We ran r²SCAN+rVV10 on orthorhombic Li7NBr4 (space group No. 71) and found that its volume per atom is 18.3 Å³ per atom.

When hexagonal Y3Hg5 (space group No. 189) is calculated with r²SCAN+rVV10, the net transport spin polarization along the majority-spin direction is 0.0 %, the Fermi velocity (RMS average) is 5.43 10⁵ m/s, the smallest principal plasma frequency is 3.72 eV, the ρλ product is 14.3 10⁻¹⁶ Ω m², the (ρλ)_min (best transport axis) is 8.2 10⁻¹⁶ Ω m² and the ρλ along the worst axis is 22.8 10⁻¹⁶ Ω m².

When Cd(SCN)2 (space group P21/c) is calculated with r2SCAN, the crystallographic density Dx is 2.72 g/cc, the formation energy ΔEcp relative to the most competing phases is 307 meV atom⁻¹ and the cohesion energy is 4.47 eV atom⁻¹.

When rhombohedral Sr2CuSiH2 (space group No. 160) is calculated with r2SCAN, the magnetic moment is 0.00 Bohr magnetons per atom.

When delafossite CuCoO2 (space group No. 166) (temperature: 300) is calculated with Boltzmann equation in PET-MAD (on a structure that the potential relaxed and DFT didn't), the cutoff MFP giving half of the total lattice thermal conductivity at room temperature by the BTE with a machine-learned force field is 128.1 nm.

We ran r2SCAN on monoclinic ThCoH4 (space group No. 11) and found that its magnetic moment is 0.00 Bohr magnetons per atom.

When monoclinic Fr2MgH4 (space group No. 12) is calculated with r²SCAN+rVV10, the enthalpy of formation is -0.29 eV atom⁻¹.

We ran r2SCAN on cubic Os2VGa (space group No. 225) and found that its crystallographic density Dx is 15.29 g/cc, its formation energy ΔEcp relative to the most competing phases is -31 meV atom⁻¹, its cohesion energy is 6.25 eV atom⁻¹ and its density of states at the Fermi energy is 0.17 per eV per atom.

We ran linear response in PBEsol on SrRu2B2 (space group I4/mmm) and found that its electron-phonon coupling parameter λel-ph is 0.36.

We ran an optimally tuned hybrid (PBE-based) on cubic CaSc2O4 (space group No. 227) and found that its theoretical smallest vertical gap minus fundamental gap at the optimally tuned hybrid level is 0.23 eV, its tuned short-range exact-exchange mixing parameter is 27.6 % and its Wannier spread Ω of the orbital used for tuning is 1.13 Å².

When chalcopyrite ZnGeP2 is calculated with r²SCAN+rVV10, the volume per atom is 19.7 Å³ per atom. Measurements on ZnGeP2 (I-42d) find a volume of 20.05 Å³/atom (diffraction).

We ran r2SCAN on cubic YBiXe2F6 (space group No. 225) and found that its volume per atom is 19.2 Å³ per atom.

When monoclinic LiAg3Te2 (space group No. 7) is calculated with r2SCAN, the crystallographic density Dx is 7.17 g/cc and the cohesion energy is 2.78 eV atom⁻¹.

When rhombohedral Bi2GeTe4 (space group No. 166) (temperature: 600, bands: hse06, carriers: holes, doping: 19) is calculated with strained cells' levels (r²SCAN, without spin-orbit coupling), the hole deformation potential is 4.7 eV.

When monoclinic K2Dy4Cu4S9 (space group No. 12) is calculated with r2SCAN, the crystallographic density Dx is 5.26 g/cc and the formation energy ΔEcp relative to the most competing phases is 2 meV atom⁻¹.

When monoclinic CsTaB2O6 (space group No. 8) is calculated with HSE06, the theoretical energy band gap is 4.91 eV.